Computed values

Experimentally, unstrained GeSSe (β) has a density of 3.6 g/cm³ (after shock compression). r2SCAN+D3(BJ) predicts that GeSSe in P3m1 (-0.5% uniaxial strain along [0001]) has a lattice parameter along the a axis of 3.503 Å, a lattice parameter c of 5.964 Å, a D_calc of 4.813 g/cm³, a nearest-neighbor distance averaged over all atoms of 2.466 Å, a minimum first-shell distance around Se of 2.517 Å and a longest Se bond length in the first coordination shell of 2.517 Å. In experiments on Mg2Si (Fm-3m), a = 6.34 Å (antifluorite) and the density is 1.94 g/cm³ (cubic, 298 K). r2SCAN meta-GGA predicts that antifluorite Mg2Si has a lattice parameter along the a axis of 6.328 Å, a D_calc of 2.010 g/cm³, a nearest-neighbor distance averaged over all atoms of 2.740 Å, a minimum first-shell distance around Mg of 2.740 Å and a longest Mg bond length in the first coordination shell of 2.740 Å. In the lab, CaCN2 (F5_1 type, R-3m) at ambient pressure shows a = 3.68, c = 14.88 Å. In the lab, CaCN2 (R-3m) at ambient pressure shows a density of 2.292 g/cm³ (293 K). r2SCAN meta-GGA gives CaCN2 in R-3m (under 10 GPa) a lattice parameter along the a axis of 3.498 Å, a lattice parameter c of 14.73 Å, a D_calc of 2.555 g/cm³, a nearest-neighbor distance averaged over all atoms of 1.508 Å, a minimum first-shell distance around N of 1.221 Å and a longest N bond length in the first coordination shell of 1.221 Å. As measured, Na2Se (Fm-3m) has a = 6.799 Å (C1) and a density of 2.625 g/cm³ (C1). DFT (PBEsol) gives antifluorite Na2Se in Fm-3m a lattice parameter along the a axis of 6.762 Å, a D_calc of 2.685 g/cm³, a nearest-neighbor distance averaged over all atoms of 2.928 Å, a minimum first-shell distance around Se of 2.928 Å and a longest Se bond length in the first coordination shell of 2.928 Å. Measurements on LaAl2Ge2 (P-3m1) find a = 4.297, c = 7.013 Å (diffraction). r2SCAN meta-GGA predicts that LaAl2Ge2 in P-3m1 has a lattice parameter along the a axis of 4.288 Å, a lattice parameter c of 7.060 Å, a D_calc of 4.994 g/cm³ and a nearest-neighbor distance averaged over all atoms of 2.674 Å. DFT (PBEsol) gives CaGa4 in Fmmm a lattice parameter along the a axis of 6.092 Å, a cell length b of 6.075 Å, a lattice parameter c of 10.60 Å, a D_calc of 5.402 g/cm³, a nearest-neighbor distance averaged over all atoms of 2.661 Å and an average bond length from Ca to its 16 closest atoms of 3.344 Å. As measured, GaAs (zincblende, F-43m) at ambient pressure has a = 5.653 Å (table headed low temperature) and a density of 5.32 g/cm³ (300 K). DFT (PBEsol) gives zinc-blende GaAs in F-43m (at 4 GPa) a lattice parameter along the a axis of 5.567 Å, a D_calc of 5.570 g/cm³, a nearest-neighbor distance averaged over all atoms of 2.410 Å, a minimum first-shell distance around Ga of 2.410 Å, a longest Ga bond length in the first coordination shell of 2.410 Å and a volume change of -5.076 %. DFT (PBEsol) gives CoAl3 in P4/mmm a lattice parameter along the a axis of 2.734 Å, a lattice parameter c of 7.418 Å, a D_calc of 4.189 g/cm³ and a nearest-neighbor distance averaged over all atoms of 2.522 Å. Measurements on SrCN2 (R-3m) find a = 3.973, c = 15.028 Å (293 K, diffraction). DFT (PBEsol) predicts that beta-SrCN2 in R-3m has a lattice parameter along the a axis of 3.946 Å, a lattice parameter c of 15.07 Å, a D_calc of 3.130 g/cm³, a nearest-neighbor distance averaged over all atoms of 1.580 Å, a minimum first-shell distance around Sr of 2.610 Å and a longest Sr bond length in the first coordination shell of 2.610 Å. Experiment gives TiH2 (Fm-3m) a = 4.453 Å (powder, 295 K, X-ray diffraction) and a density of 3.752 g/cm³ (fcc). DFT (PBEsol) predicts that δ-TiH2 in Fm-3m has a lattice parameter along the a axis of 4.376 Å, a D_calc of 3.954 g/cm³, a nearest-neighbor distance averaged over all atoms of 1.895 Å, a minimum first-shell distance around Ti of 1.895 Å and a longest Ti bond length in the first coordination shell of 1.895 Å. Experimentally, Nb (Im-3m) has a = 3.3 Å (293 K, X-ray diffraction) and a density of 8.57 g/cm³ (bc cubic, 293 K). DFT (PBEsol) gives Nb in Im-3m a lattice parameter along the a axis of 3.272 Å, a D_calc of 8.807 g/cm³, a nearest-neighbor distance averaged over all atoms of 2.834 Å, a minimum first-shell distance around Nb of 2.834 Å and a longest Nb bond length in the first coordination shell of 2.834 Å. DFT (PBEsol) predicts that WMoN2 in Imm2 has a lattice parameter along the a axis of 2.845 Å, a cell length b of 5.697 Å, a lattice parameter c of 4.928 Å, a D_calc of 12.80 g/cm³ and a nearest-neighbor distance averaged over all atoms of 2.154 Å. When Ca2AsI (R-3m) is measured, a = 4.397, c = 22.29 Å (diffraction). DFT (PBEsol) predicts that Ca2AsI in R-3m has a lattice parameter along the a axis of 4.334 Å, a lattice parameter c of 22.05 Å, a D_calc of 3.916 g/cm³ and a nearest-neighbor distance averaged over all atoms of 3.004 Å. As measured, CdCO3 (R-3c) has a = 4.92, c = 16.296 Å (X-ray powder diffraction) and a density of 5 g/cm³ (otavite). DFT (PBEsol) gives otavite (CdCO3) in R-3c a lattice parameter along the a axis of 4.960 Å, a lattice parameter c of 16.18 Å, a D_calc of 4.984 g/cm³, a nearest-neighbor distance averaged over all atoms of 1.495 Å and an average bond length from Cd to its 6 closest atoms of 2.296 Å. In experiments on BaO2 (I4/mmm), a = 5.351 Å (tetragonal) and the density is 5.43 g/cm³ (tetragonal). DFT (PBEsol) predicts that tetragonal BaO2 in I4/mmm has a lattice parameter along the a axis of 3.773 Å, a D_calc of 5.849 g/cm³ and a nearest-neighbor distance averaged over all atoms of 1.864 Å. DFT (PBEsol) gives Hf2ZrCN2 in P3m1 a lattice parameter along the a axis of 3.228 Å, a lattice parameter c of 7.885 Å, a D_calc of 11.39 g/cm³ and a nearest-neighbor distance averaged over all atoms of 2.252 Å. When Si (Fd-3m) at ambient pressure is measured, a = 5.42 Å (298 K). When Si (diamond type, Fd-3m) at ambient pressure is measured, the density is 2.33 g/cm³. DFT (PBEsol) gives Si (under 6 GPa) a lattice parameter along the a axis of 5.330 Å, a D_calc of 2.463 g/cm³, a nearest-neighbor distance averaged over all atoms of 2.308 Å, a minimum first-shell distance around Si of 2.308 Å, a longest Si bond length in the first coordination shell of 2.308 Å and a volume change of -5.512 %. DFT (PBEsol) predicts that CuAu-ordered InGaP2 in P-4m2 has a lattice parameter along the a axis of 3.991 Å, a lattice parameter c of 5.690 Å, a D_calc of 4.515 g/cm³, a nearest-neighbor distance averaged over all atoms of 2.418 Å, a minimum first-shell distance around In of 2.523 Å and a longest In bond length in the first coordination shell of 2.523 Å. In experiments on NaH (Fm-3m) at ambient pressure, the density is 1.36 g/cm³ (298 K). In experiments on NaH (rock salt, Fm-3m) at ambient pressure, a = 4.89 Å. DFT (PBEsol) gives NaH in Fm-3m (at 3 GPa) a lattice parameter along the a axis of 4.631 Å, a D_calc of 1.605 g/cm³, a nearest-neighbor distance averaged over all atoms of 2.315 Å, a minimum first-shell distance around Na of 2.315 Å, a longest Na bond length in the first coordination shell of 2.315 Å and a volume change of -9.748 %. In the lab, ScNi2Ga (Fm-3m) shows a = 6.025 Å (diffraction). DFT (PBEsol) gives ScNi2Ga in Fm-3m a lattice parameter along the a axis of 5.963 Å, a D_calc of 7.271 g/cm³ and a nearest-neighbor distance averaged over all atoms of 2.582 Å. DFT (PBEsol) gives WMoCSi in P3m1 a lattice parameter along the a axis of 2.961 Å, a lattice parameter c of 6.504 Å, a D_calc of 10.76 g/cm³ and a nearest-neighbor distance averaged over all atoms of 2.277 Å. In experiments on K (Im-3m), a = 5.32 Å (bcc). DFT (PBEsol) gives body-centered cubic K (remark: doubtful) a lattice parameter along the a axis of 5.211 Å, a nearest-neighbor distance averaged over all atoms of 4.512 Å and an average bond length from K to its 8 closest atoms of 4.512 Å. In the lab, Cu3SbS4 (famatinite, I-42m) at ambient pressure shows a density of 4.52 g/cm³. In the lab, Cu3SbS4 (famatinite, tetragonal, I-42m) at ambient pressure shows a = 5.384, c = 10.77 Å. DFT (PBEsol) predicts that famatinite Cu3SbS4 (under 4 GPa) has a lattice parameter along the a axis of 5.262 Å, a lattice parameter c of 10.48 Å, a D_calc of 5.045 g/cm³, a nearest-neighbor distance averaged over all atoms of 2.253 Å, a minimum first-shell distance around S of 2.226 Å and a longest S bond length in the first coordination shell of 2.433 Å. Measurements on unstrained NaTlO2 (α-NaFeO2 type, R-3m) find a = 3.35, c = 16.52 Å. DFT (PBEsol) predicts that NaTlO2 in R-3m ((0001) biaxial strain, ε = -3%) has a lattice parameter along the a axis of 3.267 Å, a lattice parameter c of 16.86 Å, a D_calc of 8.292 g/cm³, a nearest-neighbor distance averaged over all atoms of 2.319 Å, a minimum first-shell distance around Na of 2.424 Å and a longest Na bond length in the first coordination shell of 2.424 Å. As measured, RhGa (Pm-3m) has a = 3.01 Å (CsCl type). DFT (PBEsol) gives B2 RhGa in Pm-3m a lattice parameter along the a axis of 2.995 Å, a D_calc of 10.67 g/cm³ and a nearest-neighbor distance averaged over all atoms of 2.594 Å. Measurements on Cs2TeI6 (Fm-3m) find a = 11.589 Å (10 K, time-of-flight neutron powder diffraction) and a density of 4.83 g/cm³ (K2PtCl6 type, calculated from X-ray cell, X-ray powder diffraction). r2SCAN meta-GGA gives Cs2TeI6 in Fm-3m a lattice parameter along the a axis of 11.90 Å, a D_calc of 4.556 g/cm³, a nearest-neighbor distance averaged over all atoms of 3.235 Å, a minimum first-shell distance around Te of 2.957 Å and a longest Te bond length in the first coordination shell of 2.957 Å. Measurements on NaBr (Fm-3m) find a = 5.97 Å (rock-salt, 298 K) and a density of 3.201 g/cm³ (NaCl structure, 298 K, X-ray density, X-ray diffraction). DFT (PBEsol) predicts that rock salt NaBr in Fm-3m has a lattice parameter along the a axis of 5.934 Å, a D_calc of 3.270 g/cm³, a nearest-neighbor distance averaged over all atoms of 2.967 Å and an average bond length from Br to its 6 closest atoms of 2.967 Å. r2SCAN meta-GGA predicts that NbSiC2 in P63mc has a lattice parameter along the a axis of 3.201 Å, a lattice parameter c of 11.10 Å, a D_calc of 4.892 g/cm³ and a nearest-neighbor distance averaged over all atoms of 1.960 Å. DFT (PBEsol) predicts that BeZnS2 in P-4m2 (uniaxial strain ∥ [001]: -1.2%) has a lattice parameter along the a axis of 3.600 Å, a lattice parameter c of 5.089 Å, a D_calc of 3.487 g/cm³, a nearest-neighbor distance averaged over all atoms of 2.166 Å, a minimum first-shell distance around Zn of 2.290 Å and a longest Zn bond length in the first coordination shell of 2.290 Å. In the lab, unstrained NiS (NiAs type, P63/mmc) shows a density of 5.5 g/cm³. In the lab, unstrained NiS (β, B8, P63/mmc) shows a = 3.42, c = 5.3 Å. DFT (PBEsol) predicts that α-NiS in P63/mmc (uniaxial strain ∥ [1-100]: -0.8%) has a lattice parameter along the a axis of 3.390 Å, a lattice parameter c of 5.081 Å, a D_calc of 5.921 g/cm³, a nearest-neighbor distance averaged over all atoms of 2.329 Å, a minimum first-shell distance around Ni of 2.329 Å and a longest Ni bond length in the first coordination shell of 2.540 Å. As measured, PbSe (Fm-3m) has a = 6.124 Å (halite, 298 K) and a density of 8.1 g/cm³ (300 K). DFT (PBEsol) predicts that rock-salt PbSe in Fm-3m has a lattice parameter along the a axis of 6.104 Å, a D_calc of 8.359 g/cm³, a nearest-neighbor distance averaged over all atoms of 3.052 Å and an average bond length from Pb to its 6 closest atoms of 3.052 Å. DFT (PBEsol) predicts that CdZnSSe in P3m1 has a lattice parameter along the a axis of 4.047 Å, a lattice parameter c of 6.650 Å, a D_calc of 5.085 g/cm³ and a nearest-neighbor distance averaged over all atoms of 2.402 Å.